formula; symmetry; expt.; method; remark; result
antiperovskite Sc3InB; Pm-3m; -; r2SCAN; -; "lightness (L*) 74; a* -11; CIELAB b* 3; C* 11"
La₈As₄PS₃; R-3m, No. 166; -; r²SCAN+rVV10; -; "number of 5d electrons per lanthanum atom in filled states 2.0; number of 4f electrons per lanthanum atom in filled states 0.2; occupied La 4f band center relative to the Fermi level -2.30 eV; number of 4s electrons per arsenic atom in filled states 1.5; occupied As 4s band center relative to the Fermi level -10.42 eV; number of 4p electrons per arsenic atom in filled states 3.7"
K4ZrS4; P-1; -; r²SCAN+rVV10; -; formation energy -1.61 eV atom⁻¹
CrUI₆; C2/m, No. 12; -; r²SCAN+U+rVV10; -; magnetization M 0.75 Bohr magnetons per atom
γ-BaP₂O₆; -; -; r2SCAN; -; "valence-band hole effective mass at an angle of 2° to c 7.0 mₑ; b-axis hole effective mass 14 mₑ; valence-band hole effective mass at an angle of 2° to the reciprocal axis a* 38 mₑ"
WMo2; P-3m1; -; r2SCAN; -; "real part of the dielectric constant at a wavelength of 633 nm 3.5; imaginary permittivity ε″ at 633 nm 29"
LaCeOs₂P₂O₂; P4mm, No. 99; -; r2SCAN; -; formation energy -2.08 eV atom⁻¹
Lu₂Ta₂O₇Cl₂; C2/m, No. 12; -; r²SCAN shifted to the HSE06 gap; -; "threshold energy for direct absorption of 1 per micrometer 4.78 eV; theoretical offset of the absorption onset above the band gap 0.24 eV; threshold energy for direct absorption of 10 per micrometer 5.56 eV; direct absorption coefficient at 589 nm 0.00 per μm; photovoltaic efficiency limit of a 0.5 μm film from direct optical transitions 0.0 %"
Sr₇Ru₄O₁₉; C2/m, No. 12; -; r2SCAN; -; "elastic shear modulus 52.5 GPa; E-modulus 136 GPa; Poisson's ratio 0.29; mass per unit volume 5.70 g/cm3; bulk modulus −V(∂P/∂V) 108 GPa; universal anisotropic index 0.25"
CrP₂O₇; P2₁, No. 4; -; r²SCAN+U; -; electron effective mass m* 4.70 mₑ
Y₄Ir₃Cu; P4/mmm, No. 123; -; r2SCAN; -; "ε_2 at 3 eV excluding the intraband (Drude) term 9.5; ε_2 at 5 eV excluding the intraband (Drude) term 12"
SrCo₂Si₂; Fddd, No. 70; -; r2SCAN; -; formation energy -0.43 eV atom⁻¹
Sc2Pt2Al; C2/c; -; r2SCAN; -; "number of 3d electrons per scandium atom in filled states 1.7; occupied Sc 3d band center relative to the Fermi level -2.41 eV; number of 5d electrons per platinum atom in filled states 9.0; occupied Pt 5d band center relative to the Fermi level -4.12 eV; number of 3p electrons per aluminum atom in filled states 2.6; occupied Al 3p band center relative to the Fermi level -3.19 eV"
Ga₂Sn; Fd-3m, No. 227; -; r2SCAN; -; "number of 4s electrons per gallium atom in filled states 1.3; occupied Ga 4s band center relative to the Fermi level -5.26 eV; number of 4p electrons per gallium atom in filled states 1.8; occupied Ga 4p band center relative to the Fermi level -4.57 eV; number of 5s electrons per tin atom in filled states 1.7; occupied Sn 5s band center relative to the Fermi level -6.08 eV"
AgMnF6; I4/mmm; -; r²SCAN+U; -; m_n* parallel to the (001) plane 0.50 mₑ
Cs₃Mg₂SnCl₉; P-3m1, No. 164; -; HSE06; -; theoretical electronic band gap 4.00 eV
A-site-ordered perovskite BaLaCo2O6; P4/mmm; -; r²SCAN+U; -; "C11 260 GPa; C12 107 GPa; C13 125 GPa; C33 295 GPa; C44 88.5 GPa; C66 102 GPa"
PbO; I4/m; "PbO (P4/nmm): smallest direct gap 2.84 eV (300 K, optical absorption); PbO (phase not stated): band gap 2.76 eV"; HSE06; -; "theoretical smallest direct gap 2.39 eV; theoretical electronic band gap E_g with SOC included 2.04 eV; theoretical lowest direct energy gap with spin–orbit effects 2.39 eV"
CaUMo₄O₁₆; P2/c, No. 13; -; r2SCAN; -; "avg. Bader vol. (Ca) 11.6 Å³; avg. Bader vol. (U) 14.2 Å³; avg. Bader vol. (Mo) 9.3 Å³; avg. Bader vol. (O) 15.3 Å³"
CdFe₂I₈; C2/m, No. 12; -; r²SCAN+U+rVV10 shifted to the HSE06 gap; -; "theoretical offset of the absorption onset above the band gap 0.08 eV; threshold energy for direct absorption of 10 per micrometer 2.25 eV; direct absorption coefficient at 589 nm 0.45 per μm; photovoltaic efficiency limit of a 0.5 μm film from direct optical transitions 19.3 %"
Ta₄Ni₂C; Fd-3m, No. 227; -; r2SCAN; -; theoretical electronic band gap 0.00 eV
LuNiGe₂; Immm, No. 71; -; r2SCAN; -; "principal component of the electric field gradient at the nickel site 2.07 ×10²¹ V/m²; EFG asymmetry (Ni) 0.67; size of the Ni NMR quadrupolar coupling C_Q 8.11 MHz; Ni NQR frequency ν_NQR (highest line) 4.35 MHz"
Mn₂Co₃Ge; Cmmm, No. 65; -; r2SCAN; -; local magnetic moment on Ge -0.06 μB
Cu₇Zn₄Al; P-1, No. 2; -; r2SCAN; metallic, and in good metals electrons carry most of the heat; "B/G 3.21; speed of longitudinal sound waves 4.87 km/s; S-wave velocity V_S 2.29 km/s; average speed of sound 2.57 km/s; characteristic Debye temperature Θ 332 K; minimal lattice thermal conductivity (k_min) 0.98 W/(m·K)"
RaSr₃Sn₄O₁₂; Amm2, No. 38; -; r2SCAN; -; "principal component of the electric field gradient at the radium site 5.02 ×10²¹ V/m²; EFG asymmetry (Ra) 0.65; principal component of the electric field gradient at the tin site 0.84 ×10²¹ V/m²; EFG asymmetry (Sn) 0.71"
Ag2V3TeS6; Pm; -; r2SCAN; -; "d(log moment)/d(log volume) 9.94; bulk modulus −V(∂P/∂V) 57.8 GPa"
MnRh₅S₈; F-43m, No. 216; -; HSE06; -; theoretical smallest direct gap 1.11 eV
NiRu5Ga6; Immm; -; r2SCAN; -; formation energy -0.36 eV atom⁻¹
YAgAu₄; F-43m, No. 216; -; r2SCAN; -; "avg. Bader vol. (Y) 15.5 Å³; avg. Bader vol. (Ag) 20.3 Å³; avg. Bader vol. (Au) 20.3 Å³"
Rb2Tc3Se6; C2/c; -; r²SCAN with spin–orbit coupling; -; "valence-band spin splitting 0.00 meV; α (VB spin splitting) 0.00 eV Å; spin splitting Δ_CB 0.00 meV; coefficient α of the linear-in-k spin splitting in the conduction band 0.00 eV Å"
BeHI; Cmc2₁, No. 36; -; r²SCAN+rVV10; -; "avg. Bader vol. (Be) 2.3 Å³; avg. Bader vol. (H) 10.9 Å³; avg. Bader vol. (I) 46.6 Å³"
YbCo4P12; Im-3; -; r2SCAN; -; local magnetic moment on Co 0.18 μB